First-principles data

When hexagonal WC (space group P-6m2, hexagonal) (-3% biaxial strain in the (0001) plane) is calculated with DFT (PBEsol), the lattice strain Δd/d_0 of the (0001) planes is 1.229 %. We ran DFT (PBEsol) on ordered Cd0.5Zn2.5Sb2 (space group P-42m, tetragonal) and found that its mean atomic volume is 25 Å³/atom. When HfCoNiSi2 (space group I-4m2, tetragonal) (+1.5% biaxial strain in the (100) plane, other dimensions held) is calculated with DFT (PBEsol), the near-Fermi-level density of states (DOS, window half-width ≈ 0.2 eV) is 0.675 states/eV per atom, the spin polarization P close to the Fermi level is 5.54 %, the maximum atom-resolved spin moment is 0.377 μ_B, the strain-induced change in total energy is 7.729 meV/atom and the mean biaxial stress (tension positive) is 6.287 GPa. We ran r2SCAN meta-GGA on ordered NbAs0.75P0.25 (space group C2, monoclinic) (-1.6% biaxial strain in the (010) plane) and found that its first-shell Nb bond distance (max.) is 2.620 Å and its lattice strain Δd/d_0 of the (010) planes is 1.563 %. When TaNbO5 (space group Pmn21, orthorhombic) (+0.5% uniaxial strain along [010]) is calculated with DFT-LDA, the computed minimum direct energy gap is 2.638 eV. We ran DFT (PBE) on WTaP2I2 (space group P-6m2, hexagonal) (remark: doubtful: it includes the strain energy of another functional's geometry) and found that its formation enthalpy is 0.3 eV/atom. We ran DFT (PBE) on cubic SrTiO3 (space group Pm-3m, cubic) (-1% uniaxial strain along [110]) and found that its mean atomic volume is 12 Å³/atom. When unstrained SrTiO3 (Pm-3m) is measured, the volume is 11.91 Å³/atom (diffraction). We ran CHGNet 0.3.0 (machine-learned potential) on dhcp Al and found that its incompressibility is 53 GPa. In experiments on Al (Fm-3m), the bulk modulus is 75 GPa (293 K). When LaBiGa2O6 (space group P4/mmm, tetragonal) (at 3 GPa) is calculated with DFT (PBE), the lattice parameter a is 3.890 Å, the unit cell dimension c is 7.768 Å, the density ρ is 8.241 g/cc, the avg. NN distance r_NN is 2.102 Å, the minimum distance from Ga to its nearest neighbors is 1.933 Å and the first-shell Ga bond distance (max.) is 1.951 Å. When SrHfO3 (space group Imma, orthorhombic) (+1% uniaxial strain along [100]) is calculated with PET-MAD-S 1.6 (machine-learned potential), the strain-induced change in total energy is 1.008 meV/atom and the uniaxial stress (tension positive) is 2.382 GPa. We ran PET-OMat-S (machine-learned potential) on PtPdSnSi (space group Pmc21, orthorhombic) (-1% biaxial strain in the (010) plane) and found that its strain-induced change in total energy is 1.788 meV/atom and its mean biaxial stress (tension positive) is -1.569 GPa. We ran DFT-LDA on ordered Cd0.5Hg0.5Te (space group P3m1, trigonal) (-2% biaxial strain in the (0001) plane) (remark: without LO-TO splitting) and found that its top zone-centre optical mode is 158 1/cm. When Ta3Ir2Co6Al (space group Cm, monoclinic) (at 3 GPa) is calculated with vdW-DF-C09, the mean atomic volume is 13 Å³/atom. We ran DFT (PBE) on LiCu3In2 (space group P63/mmc, hexagonal) and found that its near-Fermi-level density of states (DOS, window half-width ≈ 0.4 eV) is 0.371 states/eV per atom and its energy relative to the P-3m1 ordering is -7.530 meV/atom. We ran LDA (VWN) on InPtZn (space group Imma, orthorhombic) (+2.4% uniaxial strain along [001]) and found that its near-Fermi-level density of states (DOS, window half-width ≈ 0.2 eV) is 0.330 states/eV per atom. When Sr2GeReO6 (space group P-3m1, trigonal) is calculated with DFT (PBEsol) (remark: not the ground state), the formation enthalpy is -2.0 eV/atom. We ran DFT (PBE) on TiWNi4 (space group C2/m, monoclinic) and found that its lattice parameter a is 8.562 Å, its b lattice parameter is 2.749 Å, its unit cell dimension c is 6.921 Å, its density ρ is 10.40 g/cc, its avg. NN distance r_NN is 2.557 Å and its conventional unit cell angle β is 113.8 degrees. When Pb4C3Ge (space group Pmm2) is calculated with rev-vdW-DF2, the near-Fermi-level density of states (DOS, window half-width ≈ 0.2 eV) is 0.463 states/eV per atom. We ran PET-OMat-S (machine-learned potential) on BaPd2Bi2 (space group P4/mmm, tetragonal) and found that its modulus of rigidity (Hill average) is 15.61 GPa, its modulus of elasticity (Hill average) is 42.25 GPa, its single-crystal elastic constant C11 is 81.62 GPa, its single-crystal elastic constant C12 is 21.82 GPa, its single-crystal elastic constant C13 is 43.02 GPa and its single-crystal elastic constant C33 is 54.74 GPa. When anti-CdCl2-type Cs2O (-2.25% biaxial strain in the (0001) plane, other dimensions held) is calculated with revPBE+D3(BJ), the wavenumber of the lowest-lying optical phonon at the Brillouin zone centre (negative if imaginary) is 52.58 1/cm. When MgTaNbO6 (space group P-421m) (-2.4% uniaxial strain along [001], other dimensions held) is calculated with HSE06@PBE, the computed band gap E_g is 4.4 eV. We ran DFT-LDA on ZnSnN2 (space group R3m, rhombohedral) (-2% biaxial strain in the (0001) plane) and found that its strain-induced change in total energy is 12.04 meV/atom and its mean biaxial stress (tension positive) is -7.456 GPa. We ran r2SCAN+rVV10 on 1T-HfSe2 (at 2 GPa) and found that its mean atomic volume is 24 Å³/atom. We ran r2SCAN meta-GGA on ZrOs2 (space group P63/mmc, hexagonal) and found that its near-Fermi-level density of states (DOS, window half-width ≈ 0.4 eV) is 0.851 states/eV per atom. When In7P6As (space group Cm, monoclinic) is calculated with DFT (PBEsol) (remark: without LO-TO splitting), the top zone-centre optical mode is 329 1/cm. When FeTaO2S2 (space group P2/m, monoclinic) (on the lattice of FeTaO2Se2) is calculated with DFT (PBEsol), the magnetic moment per atom is 0.0 μB per atom. When SnCl4 (space group C2/c, monoclinic) is calculated with PBE+D3(BJ), the static ε_r is 8. We ran r2SCAN meta-GGA on TiCo (space group Pm-3m, cubic) (-0.75% biaxial strain in the (001) plane) and found that its magnetic moment per atom is 0.4 μB per atom. We ran DFT (PBE) on EuIn2Al2 (space group Imm2, orthorhombic) (remark: doubtful) and found that its near-Fermi-level density of states (DOS, window half-width ≈ 0.2 eV) is 0.414 states/eV per atom and its spin polarization P close to the Fermi level is 33.69 %. When ordered Sn0.5Ge0.25Si0.25 (space group P3m1, trigonal) is calculated with DFT (PBEsol), the wavenumber of the lowest-lying optical phonon at the Brillouin zone centre (negative if imaginary) is 40.23 1/cm. When GaAl3O6 (space group R3) is calculated with DFT-LDA, the mean atomic volume is 9 Å³/atom. We ran DFT (PBE) on Ba2ZrSnO6 (space group P4/mmm) (remark: without LO-TO splitting) and found that its top zone-centre optical mode is 662 1/cm.